Computed values

compound  space group  theory  cell volume per atom [Å³/atom]  experiment
C₆H₅I₂N  No. 19  r2SCAN+D3(BJ)-ATM  14.5  volume 14.58 Å³/atom (200 K, diffraction)
LaTiP2  R-3m  r2SCAN-L  20.6  -